Calculated properties

We ran GFN1-xTB (tight binding) on Ga6AlP3As4 in #160 ((0001)-plane biaxial strain: +2%) and found that its V/N is 23.6 Å³ per atom.
When ZnTe in #186 is calculated with MACE-MPA-0 (machine-learned potential), the V/N is 29.9 Å³ per atom. In the lab, ZnTe (F-43m) shows a volume of 28.22 Å³/atom (diffraction).
We ran DFT (LDA) on ordered Ga0.5In0.5N in #115 (at a pressure of 1.5 GPa) and found that its V/N is 13.0 Å³ per atom.
We ran MACE-MPA-0 (machine-learned potential) on Mn3Ni2Si in #227 ((001)-plane biaxial strain: +0.5%) and found that its V/N is 12.6 Å³ per atom.
We ran DFT (r2SCAN) on ordered Cd0.5Hg0.5S in #115 and found that its V/N is 25.7 Å³ per atom.
When ZnCdSe2 in P4mm is calculated with rev-vdW-DF2, the V/N is 25.5 Å³ per atom.
We ran PET-MAD-S 1.6+D3(BJ) (machine-learned potential) on ordered TlGaSe1.5Te0.5 in #156 and found that its V/N is 28.5 Å³ per atom.
We ran DFT-PBE on BaMgOSe in #6 and found that its V/N is 24.1 Å³ per atom.
When rock-salt AgCl in Fm-3m is calculated with DFT-PBEsol, the V/N is 20.4 Å³ per atom. Measurements on it find a volume of 21.33 Å³/atom (diffraction).
When Sc5In2N7 in #12 ((001)-plane biaxial strain: -1.5%) is calculated with DFT-PBEsol, the V/N is 11.4 Å³ per atom.
When ordered Cd0.75Hg0.25S0.75Se0.25 in #156 is calculated with BLYP, the V/N is 29.0 Å³ per atom.
We ran PET-MAD-S 1.6 (machine-learned potential) on TaWCrC in P-3m1 (-1.2% uniaxial strain along [0001]) and found that its V/N is 13.0 Å³ per atom.
When Hf5Ga3 in P63/mcm is calculated with DFT (r2SCAN), the V/N is 19.4 Å³ per atom. In experiments on Hf5Ga3 (P63/mcm), the volume is 19.48 Å³/atom (diffraction).
When ZrTiVSi3 in #38 is calculated with PET-MAD-S 1.6 (machine-learned potential), the V/N is 15.5 Å³ per atom.
We ran AM05 on K2ZnO2 in #71 and found that its V/N is 17.5 Å³ per atom.
We ran DFT-PBEsol on Mg3PAs in #25 ((010)-plane biaxial strain: -3%) and found that its V/N is 21.8 Å³ per atom.
We ran GFN1-xTB (tight binding) on Ti in #191 and found that its V/N is 18.3 Å³ per atom. As measured, Ti (P63/mmc) has a volume of 17.66 Å³/atom (diffraction).
We ran MACE-MPA-0 (machine-learned potential) on ordered Mg0.25Cd0.75S0.375Se0.625 in #8 ((001)-plane biaxial strain: -2%) and found that its V/N is 27.5 Å³ per atom.
When K3W4O12 in #229 (at a pressure of 8 GPa) is calculated with PET-MAD-S 1.6 (machine-learned potential), the V/N is 12.0 Å³ per atom.
When Ni7AuIn4 in #187 (at a pressure of 8 GPa) is calculated with MACE-MPA-0 (machine-learned potential), the V/N is 14.2 Å³ per atom.
When Rb2PtF6 in P-3m1 is calculated with PET-MAD-S 1.6+D3(BJ) (machine-learned potential), the V/N is 15.9 Å³ per atom.
We ran PET-OMat-S (machine-learned potential) on MoAl2 in #123 ((001)-plane biaxial strain: +0.75%) and found that its V/N is 19.4 Å³ per atom.
When tetragonal BaTiO3 in #99 is calculated with DFT-PBEsol, the V/N is 12.8 Å³ per atom. In the lab, it shows a volume of 12.86 Å³/atom (diffraction).
When Rb2Ni3S4 in #69 (-2.25% uniaxial deformation along [010]) is calculated with vdW-DF-cx, the V/N is 20.9 Å³ per atom.